Simulation summary

| formula | space group | case | method | remark | result | measured |
|---|---|---|---|---|---|---|
| LiH | Fm-3m | - | revPBE+D3 | - | effective isotropic shear modulus μ 58.3 GPa; orientation-averaged Young's modulus 120 GPa; polycrystalline Poisson's ratio ν 0.0311; elastic stiffness c11 124 GPa; elastic stiffness c12 2.2 GPa; elastic stiffness c13 2.2 GPa | shear modulus = 35.9 GPa (polycrystal, 298 K, 6Li isotope, ultrasound), Young's modulus = 79.3 GPa (polycrystal, 298 K, 7Li isotope, Voigt average of single-crystal constants, ultrasound), Poisson's ratio = 0.086 (polycrystal, 298 K, 6Li isotope, ultrasound), C11 = 63.6 GPa (single crystal, ultrasonic sound velocity), C12 = 15.4 GPa (single crystal, 298 K, 7Li isotope, adiabatic) |
| CaSnO3 | Pnma | - | r²SCAN | - | K_0 168 GPa | bulk modulus = 163 GPa |
| LiGdF4 | I41/a | - | GGA-PBEsol | in its own antiferromagnetic order | magnetic moment 0.00 μB per atom | - |
| TbFeO3 | Pnma | - | r2SCAN0 | 4f moments left out | Fe spin moment 4.06 μB | ordered moment = 4.8 μB (for Fe, 97 K) |
| LaNiC₂ (lanthanum nickel carbide) | Amm2, #38 | - | LAK | - | cell volume per atom 14.5 Å³/atom | - |
| K₂Ca(CO₃)₂ | R3̄m, #166 | - | r²SCAN | - | cell volume per atom 13.7 Å³/atom | volume = 13.83 Å³/atom (diffraction) |
| TmIn3 | Pm-3m | - | SCAN | - | cell volume per atom 23.5 Å³/atom | volume = 23.72 Å³/atom (diffraction) |
| RbSc(SeO₃)₂ | P6₃mc, #186 | - | PBE+D3 | - | cell volume per atom 16.8 Å³/atom | volume = 16.57 Å³/atom (298 K, diffraction) |
| o-LuFeO₃ | - | - | GGA-PBEsol | in its own antiferromagnetic order | magnetic moment 0.00 μB per atom | saturation moment per atom = 0.0108 μB (orthoferrite, in a saturating field, weak ferromagnetic moment of canted antiferromagnet) |
| Na6Si3OS8 | P21/c | - | GGA-PBEsol | - | cell volume per atom 21.8 Å³/atom | - |
| perovskite KCuF3 | I4/mcm | - | PBE+D3 | - | cell volume per atom 13.6 Å³/atom | volume = 13.48 Å³/atom (diffraction) |
| Heusler Co2TiSn | Fm-3m | - | GGA-PBEsol | - | magnetic moment 0.50 μB per atom | saturation moment per atom = 0.5275 μB |
| AgPd(IO₃)₃ | P1̄, #2 | structure from r2SCAN relaxation | DD-RSH-CAM with spin-orbit coupling | - | calculated VBM–CBM gap 4.91 eV | - |
| Ca₁₀Ge₁₆B₆O₅₁ | Pba2, #32 | - | BLYP | - | formation enthalpy -2.24 eV atom⁻¹ | - |
| grossular (Ca₃Al₂Si₃O₁₂) | - | - | r²SCAN | - | effective isotropic shear modulus μ 109 GPa; orientation-averaged Young's modulus 269 GPa; polycrystalline Poisson's ratio ν 0.238; elastic stiffness c11 325 GPa; elastic stiffness c12 93.6 GPa; elastic stiffness c13 93.6 GPa | shear modulus = 108.9 GPa (cubic garnet, single crystal, Brillouin spectroscopy), Poisson's ratio = 0.24 (grossular, isotropic mean value for mineral), C11 = 318.9 GPa (grossular garnet, single crystal, 300 K), C12 = 92.2 GPa (grossular garnet, single crystal, 300 K) |
| fluorite-type AuGa₂ | - | - | LAK | - | effective isotropic shear modulus μ 18.0 GPa; orientation-averaged Young's modulus 49.2 GPa; polycrystalline Poisson's ratio ν 0.368; elastic stiffness c11 74.4 GPa; elastic stiffness c12 56.2 GPa; elastic stiffness c13 56.2 GPa | - |
| PbAlO(BO3) | Pnma | - | HSEsol | - | effective isotropic shear modulus μ 54.8 GPa; orientation-averaged Young's modulus 136 GPa; polycrystalline Poisson's ratio ν 0.245; elastic stiffness c11 89.4 GPa; elastic stiffness c12 39.5 GPa; elastic stiffness c13 86.5 GPa | - |
| cubic Ag₂MoO₄ | - | - | RPBE | - | highest Γ-point phonon frequency including LO-TO splitting 829 1/cm | - |
| Tl₂Hg₃S₄ (thallium mercury sulfide) | C2/c, #15 | - | r2SCANh | - | calculated VBM–CBM gap 2.48 eV | optical gap = 2.05 eV (at an unstated temperature) |
| Cu2ZnSnS4 | I-4 | on the r2SCAN structure | DD-RSH-CAM with spin-orbit coupling | - | calculated smallest valence-to-conduction band separation at the same k-point 1.74 eV | - |
| C15 ScNi₂ | - | - | PBE0 | - | unit-cell edge length a 6.853 Å | a = 6.926 Å (C15 Cu2Mg type) |
| HgCdSBr | Cmmm, #65 | - | HSE06+D3 | - | unit-cell edge length a 9.515 Å; unit cell dimension b 16.102 Å; c-axis lattice parameter 5.463 Å | - |
| chalcopyrite CuGaSe₂ | I4̄2d, #122 | - | vdW-DF-cx | - | elastic stiffness c33 90.6 GPa; elastic stiffness c44 38.8 GPa; elastic stiffness c66 39.4 GPa | - |
| Ir3Ge7-type Mo₃Sb₇ | - | - | BEEF-vdW | - | Mo spin moment 0.00 μB | - |
| monoclinic ZrO₂ | - | - | vdW-DF2 | - | unit-cell edge length a 5.270 Å; unit cell dimension b 5.301 Å; c-axis lattice parameter 5.482 Å; ∠(a, c) 99.23 deg | a = 5.147, b = 5.205, c = 5.319 Å (powder XRD, on the paper's own axes) |
| UO | Fm-3m | - | GGA-PBEsol | - | magnetic moment 0.89 μB per atom | - |
| MoOCl₂ | C2/m, #12 | - | revPBE+D3 | - | formation enthalpy -1.31 eV atom⁻¹ | formation enthalpy = -126 kcal/mol (298 K) |
| YbTe (ytterbium telluride) | Fm3̄m, #225 | - | B3LYP | - | cell volume per atom 34.3 Å³/atom | volume = 32.31 Å³/atom (diffraction) |
| Zr-Au compound ZrAu₂ | I4/mmm, #139 | - | PET-OMATPES (a learned potential that was trained on r2SCAN), at its own relaxed structure and not DFT's | - | formation enthalpy -0.64 eV atom⁻¹ | - |
| reedmergnerite (NaSi₃BO₈) | - | - | HSEsol | - | K_0 74 GPa | bulk modulus = 69.8 GPa (triclinic feldspar, B ordered in T1o, single crystal, 300 K, high-pressure single-crystal X-ray diffraction) |
| Tl₂CdSnSe₄ (thallium cadmium tin selenide) | I4̄2m, #121 | based on the r²SCAN-rVV10 crystal structure | LC-ωPBE | - | calculated VBM–CBM gap 5.06 eV | band gap = 1.39 eV (optical) |
| Be | P6₃/mmc, #194 | - | PBE+D3 | - | elastic stiffness c33 425 GPa; elastic stiffness c44 183 GPa; elastic stiffness c66 156 GPa | C33 = 336.4 GPa (hcp, single crystal), C44 = 154.9 GPa (hcp, single crystal, 298 K, adiabatic), C66 = 132.8 GPa (hcp, 300 K) |